Crystal, Space group, Case, Method, Remark, Result, observed
intermetallic CuAl₃, No. 12, "neutral copper vacancy (V_Cu), copper-rich, 48 atoms/cell", vdW-DF-cx, doubtful: it includes the strain energy of another functional's geometry, ΔEf 0.91 eV, -
HfPtS₄ (hafnium platinum sulfide), No. 12, -, PET-OMat-S+D3(BJ) (machine-learned potential), -, V/N 20.0 Å³/atom, -
In₅GaTe₆ (indium gallium telluride), -, atomically thin sheet, PBE+rVV10L, doubtful: it includes the strain energy of another functional's geometry, formation energy -0.23 eV per atom, -
(1 1 1)-oriented fcc Pd surface, -, 9.1 Å thick film, DFT-PBE, -, average nearest-neighbour interatomic distance 2.780 Å; vertical distance between the film's topmost and bottommost nuclei 6.814 Å; separation of the closest pair of atoms 2.774 Å, -
alpha-SnSe, No. 62, -, rev-vdW-DF2, -, computed E_gap 0.56 eV, "band gap = 0.86 eV (orthorhombic Pnma layered, 300 K, earlier reports)"
(1 0 0)-oriented ordered NbAs₀.₅P₀.₅ surface, No. 44, 10.1 Å thick film, DFT (r2SCAN), -, workfunction 4.67 eV, -
Ga4AsP3, P-43m, "neutral O interstitial, 32-atom cell", DFT-PBE, -, maximum host-atom displacement 0.488 Å, -
In2Ga6Se5S3, P3m1, -, DFT (LDA), -, computed max. energy gap near EF 0.567 eV; computed HOMO-LUMO gap 0.567 eV, -
InGaSe2, P-3m1, "Cd substituting for Ga, under -1.2% of biaxial strain in the (0001) plane, 1 in 8", PBE+D3(BJ), "doubtful: the moment doesn't fit the electron count, so bands are partly filled on this k-mesh", total spin moment per cell 0.555 μB; largest local spin magnetic moment μ_spin 0.029 μB, -
wurtzite MgTe, -, "neutral tellurium vacancy (V_Te), magnesium-rich, 36 atoms/cell", DFT-PBE, -, ΔEf 1.85 eV, -
CdHgZn₂S₄ (cadmium mercury zinc sulfide), No. 8, -, Stillinger-Weber (force field), -, V/N 22.2 Å³/atom, -
Ni, -, "slab model of the (112̄0) surface, ~8 Å thick, outermost Ni replaced by Co", DFT-PBE, -, density of states N(E) averaged over approximately EF ± 0.2 eV 1.642 states/eV per atom; spin polarization P close to the Fermi level -77.63 %; largest local spin magnetic moment μ_spin 1.897 μB, -